Simulation summary

[HSE06] Sn₂GeS₆ (R3̄), at 3 GPa: calculated energy band gap = 1.83 eV
[rMS-RPBEl] AuFe₄GeC₂ (P6̄m2): total magnetic moment per atom = 0.70 μB/atom
[PBEsol] CuCo₂Ca₂O₅ (Amm2): maximum local spin moment = 1.460 μ_B
[HSE06] Co2MnPd (P4/nmm): calculated energy band gap = 0.00 eV
[HSE06] silicon ditelluride (SiTe₂) (Pa3̄): calculated energy band gap = 0.00 eV
[PET-MAD-S 1.6 (machine-learned potential)] GaCdInF₆ (P312): B_0 = 36 GPa
[HSE06] Pd3ZnO6 (Cmmm), -0.5% uniaxial strain along [010]: calculated E_g (direct) = 1.190 eV, 50th-percentile optical transition energy = 4.700 eV, elastic strain energy = 0.262 meV atom⁻¹, uniaxial normal stress (compression negative) = -1.397 GPa
[rev-vdW-DF2] 4H(b)-tantalum diselenide: volume = 21.7 Å³ per atom [expt.: volume 21.67 Å³/atom (diffraction)]